Crystal & Symmetry & Case & Functional & Remark & Result & experiment \\
\hline
AlN (aluminum nitride) & - & ε_[11$\bar{2}$0] = +2.4%, uniaxial & MEAM (force field) & - & energy relative to the unstrained cell 2.248 meV/atom; uniaxial stress, positive in tension 2.275 GPa & - \\
KNbO3 & P4mm & +2.4% uniaxial strain along [100], other dimensions held & r2SCAN+D3(BJ) & - & energy relative to the unstrained cell 8.515 meV/atom; uniaxial stress, positive in tension 8.565 GPa & - \\
PtSe$_{4}$Ti & C2/m, monoclinic & - & rev-vdW-DF2 & - & formation energy -0.68 eV/atom & - \\
ScTaO$_{4}$ (scandium tantalate) & I$\bar{4}$m2, tetragonal & ε_[100] = +1.5%, uniaxial & PET-OMat-S (machine-learned potential) & - & volume 13.6 Å³/atom & - \\
HgZnSb & P4/nmm & - & DFT (r2SCAN) & doubtful & density of states within about 0.2 eV of the Fermi level 0.267 states/eV per atom & - \\
ordered Ta$_{0.5}$Nb$_{0.5}$P & Imm2, orthorhombic & - & DFT (PBE) & - & volume 15.9 Å³/atom & - \\
MoReS$_{2}$Te$_{2}$ & P3m1, trigonal & - & LAK & doubtful: it includes the strain energy of another functional's geometry & formation energy -0.26 eV/atom & - \\
PtSn$_{2}$ & P31m, trigonal & - & DFT (LDA) & - & formation energy -0.37 eV/atom & - \\
rutile titania & - & - & DFT (LDA) & - & theoretical band gap 1.77 eV & band gap 3.0 eV (rutile, bulk) \\
C$_{4}$Hf$_{2}$WZr & C2/m, monoclinic & -1.5% equibiaxial strain in (100), other strain components zero & DFT (r2SCAN) & - & mean distance to the nearest neighbour 2.230 Å; shortest distance from Zr to its first shell of neighbours 2.279 Å; longest distance from Zr to its first shell of neighbours 2.283 Å & - \\
Se$_{5}$Ta$_{2}$ & Cmmm, orthorhombic & - & DFT (PBE) & - & density 6.235 g/cm³; mean distance to the nearest neighbour 2.517 Å; lattice constant a 5.165 Å; lattice constant b 15.59 Å; lattice constant c 5.006 Å; mean distance from the Se site to its first shell of neighbours 2.555 Å & - \\
SnGeSe4 & - & sheet & DFT (PBE) & - & formation energy -0.22 eV/atom & - \\
HfO$_{3}$Zn & R3c, rhombohedral & - & SevenNet-l3i5 (machine-learned potential) & - & lowest optical phonon at the zone centre (negative if imaginary) 44.33 cm⁻¹ & - \\
Ge$_{2}$PdSrZn & I$\bar{4}$m2, tetragonal & ε_[100] = +3%, uniaxial & LDA (VWN) & - & theoretical band gap 0.00 eV & - \\
GeSi$_{2}$Sn$_{3}$ & P3m1, trigonal & - & GFN1-xTB (tight binding) & - & shear modulus (Hill average) 21.69 GPa; Young's modulus (Hill average) 58.78 GPa; elastic constant C11 102.0 GPa; elastic constant C12 52.20 GPa; elastic constant C13 49.15 GPa; elastic constant C33 102.5 GPa & - \\
ordered W$_{0.75}$Mo$_{0.25}$Si$_{2}$ & Immm, orthorhombic & - & DFT (PBE) & - & density of states within about 0.4 eV of the Fermi level 0.123 states/eV per atom & - \\
ordered MoS$_{1.5}$Se$_{0.5}$ & P3m1, trigonal & ε_[1$\bar{1}$00] = +1.5%, uniaxial & PBE+D3(BJ) & - & lowest optical phonon at the zone centre (negative if imaginary) 33.33 cm⁻¹ & - \\
HfPPtZr & P2$_{1}$/m, monoclinic & - & MS2 & doubtful: it includes the strain energy of another functional's geometry & formation energy -1.13 eV/atom & - \\
BiGeSb$_{3}$Te$_{7}$ & P3m1, trigonal & - & rev-vdW-DF2 & - & volume 32.0 Å³/atom & - \\
InIrPt$_{2}$ & P4/mmm, tetragonal & - & DFT (PBEsol) & - & volume 15.7 Å³/atom & - \\
B$_{3}$Cr$_{2}$W & Amm2, orthorhombic & +1% equibiaxial strain in (001) & DFT (PBEsol) & - & volume 9.0 Å³/atom & - \\
wurtzite ZnO & P63mc & at 5 GPa & PET-OMAD-S (machine-learned potential) & - & volume 11.4 Å³/atom & ZnO (P63mc) at ambient pressure: volume 11.80 Å³/atom (diffraction) \\
Ge$_{2}$MoNiPd$_{2}$ & P$\bar{4}$m2, tetragonal & - & MACE-MPA-0 (machine-learned potential) & - & shear modulus (Hill average) 25.97 GPa; Young's modulus (Hill average) 73.58 GPa; elastic constant C11 163.1 GPa; elastic constant C12 142.8 GPa; elastic constant C13 121.7 GPa; elastic constant C33 228.9 GPa & - \\
Ga2AlAs3 & I-4m2 & +2% uniaxial strain along [110] & DFT (PBE) & - & volume 23.9 Å³/atom & - \\